| Formula | Space group | System | Method | Remark | Result | experimental value |
|---|---|---|---|---|---|---|
| LaYCN2O2 | P3m1 | - | r²SCAN | - | mean atomic volume 15.3 Å3/atom | - |
| monoclinic GePbS6Se2Zr2 | Cm | ε_biax = +1% in the (100) plane, all other strains zero | TASK | - | calculated electronic band gap 1.14 eV | - |
| tetragonal La3MnSb | P4mm | - | r2SCAN-L | - | density of states N(E) averaged over approximately E_F ± 0.2 eV 0.709 states/eV per atom | - |
| orthorhombic Al2GaN4Y | Pmm2 | - | PET-OMat-S (machine-learned potential) | - | bulk modulus 155 GPa | - |
| EuCu2Sn2 | C2/m | on the lattice of CaCu2Sn2 | HSE06 | - | calculated electronic band gap 0.00 eV | - |
| L10 FePt | P4/mmm | +3% uniaxial strain along [100] | HSE06 | - | density of states N(E) averaged over approximately E_F ± 0.2 eV 0.423 states/eV per atom; spin polarisation near the Fermi level -56.63 %; maximum local spin moment 3.559 Bohr magnetons; applied uniaxial stress (σ > 0 for tension) 2.902 GPa | FePt (P4/mmm): ordered moment = 2.8 μB (for Fe, by neutron diffraction, on a bulk sample) |
| monoclinic N2O2S2Se | C2/c | 2 GPa | HSE06+D3(BJ) | - | lowest ω_opt(Γ) (< 0 if imaginary) 39.85 cm-1 | - |
| tetragonal Ga2MnSe4 | I-4 | - | HSE06 | doubtful: it includes the strain energy of another functional's geometry | E_f -0.81 eV per atom | - |